First-principles data

BiTaSe2 [P-6m2]; r2SCAN+rVV10; density: 9.51 g/cm³; formation energy with respect to competing phases: 34 meV atom⁻¹; cohesive energy Ec: 4.74 eV/atom; density of states at the Fermi energy: 0.28 per eV per atom
lanthanum nickel carbide (LaNiC2) [#38], (100) surface plane, non-spin-polarized; DFT-PBEsol; surface energy: 1.6 J/m²
In4CdSb4Se [#160]; r2SCAN+rVV10; bulk modulus B0: 46 GPa
CdTi4As6O24 [#148]; DFT-HSE06; computed bandgap energy: 4.8 eV
Fr3SbTe3 [#160]; r2SCAN+D4; volume: 49 Å3/atom
IrO2H [#166]; DFT-HSE06; computed direct gap Eg^dir: 3.57 eV
CoCaGe [#129]; DFT-r2SCAN; formation energy from the elements: -0.4 eV/atom
Hf15TiO9N15 [R3]; DFT-HSE06; computed direct gap Eg^dir: 2.62 eV; computed fundamental gap including spin–orbit effects: 2.60 eV
K2Pd2Se [I4/mmm]; DFT-HSE06; computed direct gap Eg^dir: 1.30 eV; computed fundamental gap including spin–orbit effects: 1.17 eV
Ti2CBi2 [#166]; vdW-DF-cx; formation energy from the elements: -0.5 eV/atom
Al14Zr4Ba4Te [#10]; DFT-PBEsol; bulk modulus B0: 34 GPa
PtLa2Sb2 [#122]; r2SCAN+rVV10; total magnetic moment per atom: 0.0 Bohr magnetons per atom
SnCaSe2 [#63]; optB86b-vdW; density: 4.99 g/cm³; formation energy with respect to competing phases: 50 meV atom⁻¹
copper(II) chromate (CuCrO4) [#2], (02-1) surface plane; r2SCAN+U+rVV10; surface energy: 0.5 J/m²
Ga5AgSe8 [#1]; r2SCAN+rVV10; formation energy from the elements: -0.6 eV/atom
HfTi2N3 [Cmcm]; DFT-r2SCAN; G: 180 GPa; modulus of elasticity: 444 GPa
SbO2F [C2/c]; r2SCAN+rVV10; density: 5.85 g/cm³; formation energy with respect to competing phases: 43 meV atom⁻¹; cohesive energy Ec: 4.09 eV/atom
La2BaGeSe2 [#51]; r2SCAN+rVV10; volume: 32 Å3/atom
silicon diselenide (SiSe2) [#13]; r2SCAN+rVV10; volume: 28 Å3/atom; vs expt.: SiSe2 (Ibam): volume = 28.28 Å³/atom (diffraction)
AlMgGdSiN4 [#82], (102) surface plane; DFT-r2SCAN; surface energy: 1.9 J/m²
Li6O2Te [#69], non-spin-polarized; DFT-HSE06; volume: 15 Å3/atom
MgZr2Nb2Al5 [R-3m]; DFT-r2SCAN; total magnetic moment per atom: 0.0 Bohr magnetons per atom
NiTc3 [#194]; DFT-r2SCAN; density: 11.10 g/cm³; formation energy with respect to competing phases: -62 meV atom⁻¹; cohesive energy Ec: 5.98 eV/atom; density of states at the Fermi energy: 0.51 per eV per atom
Li29MgZnO(CN2)15(NH2) [#1]; r2SCAN+rVV10; G: 14 GPa; modulus of elasticity: 39 GPa
Mg26GeSe27 [#216]; HSEsol; total magnetic moment per atom: 0.0 Bohr magnetons per atom
Cu2BaGeSe2S2 [#40]; DFT-r2SCAN; G: 27 GPa; modulus of elasticity: 69 GPa
potassium disilicate (K2Si2O5) [#56]; DFT-r2SCAN; volume: 16 Å3/atom; vs expt.: K2Si2O5 (Cc): volume = 15.15 Å³/atom (150 K, diffraction)
ordered Ge0.0625Si0.9375C [#6]; HSE06+D3; volume: 10 Å3/atom
Mg2K4OSe3 [#8], (001) surface plane; DFT-r2SCAN; surface energy: 0.2 J/m²
Co2OsAl3 [P-3m1]; DFT-r2SCAN; formation energy from the elements: -0.5 eV/atom
Rb3La2Ta3O12 [Ia-3d]; DFT-HSE06; formation energy from the elements: -2.9 eV/atom
WZr15O9N16 [#146]; DFT-PBEsol; density: 6.23 g/cm³; formation energy with respect to competing phases: 41 meV atom⁻¹